Q: What does PET-MAD-S 1.6 (machine-learned potential) give for the (111) surface of Mo (Im-3m) (8.1 Å film)?
A: The surface energy is 3.35 J/m².
Measurements on Mo (Im-3m) find a mean surface energy of 3 J/m².

Task: estimate the HSEsol result for neutral Se on the Bi site (site 3 of 3) in nevskite (bismuth monoselenide) (cell size N_atoms = 36) (remark: doubtful: the step to a band edge, which was taken from another method's bands, may not hold here).
Answer: theoretical gap between filled and empty levels 0.000 eV

Task: estimate the PET-OMat-S+D3(BJ) (machine-learned potential) result for WMo2Se6 (Cm, #8).
Answer: shear modulus (Hill average) 35.24 GPa, Young's modulus (Hill average) 87.13 GPa and Poisson's ratio (Hill average) 0.236

Task: estimate the DFT (LDA) result for the (111) face of Pd3Li (Pm-3m, #221) (4.5 Å thin film).
Answer: density of states within about 0.2 eV of the Fermi level 1.097 states/eV per atom

Task: estimate the DFT-PBEsol result for the (100) face of ordered TiNiGe0.5Si0.5 (Pmn21, #31) (5.5 Å thin film).
Answer: density of states within about 0.2 eV of the Fermi level 1.251 states/eV per atom

Q: What does DFT-PBE give for a neutral missing O atom (site 4 of 4) in ordered YTa0.5Nb0.5O4 (C2, #5) (vs. pure elements, 24 atoms/cell)?
A: The defect formation energy is 6.11 eV.

Task: estimate the DFT-PBEsol result for ordered Na0.5Li0.5Cl (P4/mmm, #123) (remark: doubtful).
Answer: hole mass (harmonic mean over directions) 1.173 m_e

Q: What does HSE06@PBE give for lithium hexafluoroarsenate (R-3, #148)?
A: The theoretical widest gap near the Fermi level is 8.199 eV and the theoretical gap between filled and empty levels is 8.199 eV.